{"formula": "Sb6WO12", "sg": "R-3", "xc": "r²SCAN", "theoretical smallest direct gap [eV]": 2.813}
{"formula": "tetragonal MgCaGe2P4", "sg": "I-4, tetragonal", "xc": "DD-RSH-CAM", "theoretical band gap [eV]": 1.66}
{"formula": "trigonal antimony selenide bromide", "sg": "P3m1, trigonal", "case": "P3m1 order with 25% unlike pairs", "xc": "LDA", "remark": "doubtful: it includes the strain energy of another functional's geometry", "energy relative to the P63mc order [meV/atom]": 144.2}
{"formula": "orthorhombic GaNiTa", "sg": "Cmcm, orthorhombic", "case": "-3% biaxial strain in the (010) plane", "xc": "LDA", "density of states within about 0.2 eV of the Fermi level [states/eV per atom]": 0.482}
{"formula": "B19 AuTi martensite", "case": "-0.75% uniaxial strain along [010]", "xc": "LDA (VWN)", "density of states within about 0.2 eV of the Fermi level [states/eV per atom]": 1.224, "mean Fermi velocity [10⁵ m/s]": 2.613, "spin polarisation near the Fermi level [%]": 2.08, "largest spin moment on one atom [μB]": 0.335, "measured": "AuTi (Pmma): ordered moment = 0.15 μB (for Ti, at 2 K, by neutron diffraction, on a polycrystal)"}
{"formula": "tetragonal Ni2FeTa", "sg": "P4/mmm, tetragonal", "xc": "AM05", "net moment [μB per atom]": 0.20}
{"formula": "monoclinic dicopper telluride", "sg": "P21/c, monoclinic", "xc": "r²SCAN+D3(BJ)", "volume [Å³ per atom]": 17.2}
{"formula": "tetragonal MoBaS4", "sg": "I41/a, tetragonal", "case": "+1.6% biaxial strain in the (001) plane", "xc": "r²SCAN", "energy relative to the unstrained cell [meV/atom]": 1.971, "mean in-plane stress, positive in tension [GPa]": 0.721}
{"formula": "corundum-type diindium trioxide", "case": "-4.5% uniaxial strain along [1-100]", "xc": "HSE06", "mean electron mass [electron masses]": 0.21, "measured": "unstrained In2O3 (Ia-3): electron mass = 0.3 m_e (density-of-states)"}
{"formula": "monoclinic Ru3CoW", "sg": "Cm, monoclinic", "xc": "PBEsol", "density of states within about 0.2 eV of the Fermi level [states/eV per atom]": 0.985}
{"formula": "cubic Mo3Sb", "sg": "Pm-3n, cubic", "case": "+2% biaxial strain in the (001) plane", "xc": "r²SCAN", "volume [Å³ per atom]": 17.0}
{"formula": "tetragonal Co3Mo", "sg": "I4/mmm, tetragonal", "xc": "LDA", "density of states within about 0.2 eV of the Fermi level [states/eV per atom]": 1.181, "mean Fermi velocity [10⁵ m/s]": 2.268, "spin polarisation near the Fermi level [%]": -11.81, "largest spin moment on one atom [μB]": 0.756}
{"formula": "tetragonal V5Se4", "sg": "I4/m, tetragonal", "case": "+3% uniaxial strain along [100]", "xc": "PBEsol", "density of states within about 0.2 eV of the Fermi level [states/eV per atom]": 0.701, "energy relative to the unstrained cell [meV/atom]": 5.082, "uniaxial stress, positive in tension [GPa]": 3.805}
{"formula": "2H-SnS2", "sg": "P-3m1", "xc": "rev-vdW-DF2", "lowest optical phonon at the zone centre (negative if imaginary) [cm⁻¹]": 195.6}
{"formula": "trigonal PdCsO6Br", "sg": "P312, trigonal", "case": "on the lattice of CsPdO6I", "xc": "SevenNet-l3i5 (machine-learned potential)", "elastic constant C44 [GPa]": 6.86, "Poisson's ratio (Hill average)": 0.307, "longitudinal speed of sound in a polycrystal [km/s]": 3.691, "transverse speed of sound in a polycrystal [km/s]": 1.949, "elastic Debye temperature [K]": 245.5}
{"formula": "orthorhombic MoTiHf4", "sg": "Amm2, orthorhombic", "case": "at 2 GPa", "xc": "HSE12s", "density of states within about 0.2 eV of the Fermi level [states/eV per atom]": 0.787}
{"formula": "tetragonal trilithium niobate", "sg": "I-42m, tetragonal", "xc": "MS1", "remark": "doubtful", "hole mass (harmonic mean over directions) [m_e]": 2.220}
{"formula": "SrNiBr6", "sg": "R-3", "xc": "SCAN+rVV10", "energy of formation [eV per atom]": -1.19}
{"formula": "monoclinic GaAgMgTe3", "sg": "Cm, monoclinic", "xc": "PET-MAD-S 1.6 (machine-learned potential)", "shear modulus (Hill average) [GPa]": 14.65, "Young's modulus (Hill average) [GPa]": 39.30, "Poisson's ratio (Hill average)": 0.341, "longitudinal speed of sound in a polycrystal [km/s]": 3.454, "transverse speed of sound in a polycrystal [km/s]": 1.696, "elastic Debye temperature [K]": 179.0}
{"formula": "monoclinic Mo3VSSe7", "sg": "Pm, monoclinic", "xc": "GFN1-xTB (tight binding)", "remark": "doubtful: it relaxed to a cell whose proportions differ from the given one's by over 8%", "density of states within about 0.4 eV of the Fermi level [states/eV per atom]": 0.504}
{"formula": "monoclinic SnZnAg2S3Te", "sg": "Cm, monoclinic", "case": "+1.5% shear strain between [100] and [010]", "xc": "SG4", "energy relative to the unstrained cell [meV/atom]": 0.136, "shear stress [GPa]": 0.115}
{"formula": "Pb2Se3", "sg": "R-3c", "case": "+1% biaxial strain in the (0001) plane", "xc": "rev-vdW-DF2", "density of states within about 0.2 eV of the Fermi level [states/eV per atom]": 0.941, "energy relative to the unstrained cell [meV/atom]": 0.640, "mean in-plane stress, positive in tension [GPa]": 0.403}
{"formula": "TiMoCo6", "sg": "P-6m2", "case": "-2% biaxial strain in the (0001) plane", "xc": "PBEsol", "volume [Å³ per atom]": 10.8}
{"formula": "trigonal W3TaS7Te", "sg": "P3m1, trigonal", "xc": "vdW-DF-C09", "density of states within about 0.4 eV of the Fermi level [states/eV per atom]": 0.202}
{"formula": "tetragonal Zn4AuBa5", "sg": "P4/mmm, tetragonal", "case": "+1.5% uniaxial strain along [100], other dimensions held", "xc": "r²SCAN", "mean distance to the nearest neighbour [Å]": 3.516, "shortest distance from Au to its first shell of neighbours [Å]": 3.484, "longest distance from Au to its first shell of neighbours [Å]": 3.484}
{"formula": "tetragonal Li8Ni", "sg": "I4/mmm, tetragonal", "xc": "BEEF-vdW", "density of states within about 0.2 eV of the Fermi level [states/eV per atom]": 0.453}
{"formula": "SrCdSCl2", "sg": "P2/m", "xc": "rVV10", "energy of formation [eV per atom]": -1.76}
{"formula": "ZnSeO4", "sg": "I41/a", "case": "+1.5% uniaxial strain along [100]", "xc": "HSE06+BSE", "reflectance at 589 nm [%]": 10.88, "refractive index at 589 nm": 1.984}
{"formula": "tetragonal Pd6ScTe", "sg": "P4/mmm, tetragonal", "xc": "PBEsol", "volume [Å³ per atom]": 15.7}
{"formula": "orthorhombic Pt2Nb", "sg": "Immm, orthorhombic", "xc": "MACE-MPA-0 (machine-learned potential)", "bulk modulus [GPa]": 246}
{"formula": "orthorhombic Zn2CdSTe2", "sg": "C222, orthorhombic", "case": "-2% biaxial strain in the (001) plane", "xc": "LDA", "theoretical band gap [eV]": 0.00}
{"formula": "fluorite-type PtSn2", "sg": "Fm-3m", "case": "+1.5% biaxial strain in the (111) plane", "xc": "optB88-vdW", "density of states within about 0.2 eV of the Fermi level [states/eV per atom]": 0.391, "mean Fermi velocity [10⁵ m/s]": 8.612, "energy relative to the unstrained cell [meV/atom]": 3.499, "mean in-plane stress, positive in tension [GPa]": 1.496}